Calculated properties

Sr₃Nb₂O₇ (space group P4₂/mnm); DFT (r2SCAN); enthalpy of formation -3.07 eV/atom
AlVO₃ (space group R-3); r2SCAN+U; enthalpy of formation -2.93 eV/atom
ZnGa2GeN4 (space group Pmn21); r2SCAN+rVV10; enthalpy of formation -0.54 eV/atom
ZnAl₂ (space group P-3m1); rev-vdW-DF2; enthalpy of formation 0.01 eV/atom
CaPd (space group Cmcm); DFT (r2SCAN); enthalpy of formation -0.67 eV/atom
NiInSb (space group F-43m); DFT (LDA); enthalpy of formation -0.20 eV/atom
Sr₃GeO₅ (space group I4cm); r2SCAN+rVV10; enthalpy of formation -2.84 eV/atom
Tl₂Se₂S (space group Cmc2₁); r2SCAN+rVV10; enthalpy of formation -0.24 eV/atom
Ru2Si (space group Pnma); DFT (r2SCAN); enthalpy of formation -0.40 eV/atom
La₂PtCu₃ (space group Imm2); DFT (r2SCAN); enthalpy of formation -0.51 eV/atom
tricalcium aluminate (Ca₃Al₂O₆) (space group R3c); hybrid DFT (HSE06); enthalpy of formation -3.08 eV/atom; vs experiment: Ca3Al2O6 (Pa-3): formation enthalpy = -857.5 kcal/mol (298 K)
BiSc4Te3 (space group I4/mmm); r2SCAN+rVV10; enthalpy of formation -1.19 eV/atom
InSbTe3 (space group Cmc21); r2SCAN+rVV10; enthalpy of formation -0.25 eV/atom
AgCuCdSnS4 (space group I-4); DFT (r2SCAN); enthalpy of formation -0.49 eV/atom
In₂GeSe (space group I-42d); r2SCAN+rVV10; enthalpy of formation -0.31 eV/atom
LiMnCl₃ (space group C2/m); DFT (r2SCAN); enthalpy of formation -1.78 eV/atom
YGaTeO6 (space group P-31c); DFT (r2SCAN); enthalpy of formation -2.25 eV/atom
Heusler LiNi₂Ge (space group Fm-3m); DFT (r2SCAN); enthalpy of formation -0.32 eV/atom
LaPd₂Si (space group Cmcm); DFT (r2SCAN); enthalpy of formation -0.94 eV/atom
ilmenite-type nickel titanate; r2SCAN+U; enthalpy of formation -2.48 eV/atom; vs experiment: formation enthalpy = -1201 kJ/mol (298 K)
LaMg2Bi2 (space group P-3m1); optB86b-vdW; enthalpy of formation -0.53 eV/atom
NiAuIn₄ (space group P4/mmm); DFT (r2SCAN); enthalpy of formation -0.25 eV/atom
AgCu₂SbS₄ (space group Pmn2₁); DFT (r2SCAN); enthalpy of formation -0.26 eV/atom
rhodium dioxide (RhO₂) (space group P4₂/mnm); DFT (r2SCAN); enthalpy of formation -0.97 eV/atom; vs experiment: formation enthalpy = -245 kJ/mol (extrapolated from measurements at 850 to 1,050 K, at 298 K, from a solid-state electrochemical cell's emf)